Computed values

crystal	symmetry	measured	theory	average volume per atom [Å³/atom]
Fr3Y2LuS6	C2/m	-	PET-MAD-S 1.6+D3(BJ) (machine-learned potential)	29.2
SnGeSTe	Pm	-	LDA	24.8
tetragonal AgHg$_{2}$InSe$_{4}$	I$\bar{4}$2m	-	mBEEF	29.0
UPS	P4/nmm	volume 19.34 Å³/atom (diffraction)	MACE-MPA-0 (machine-learned potential)	18.5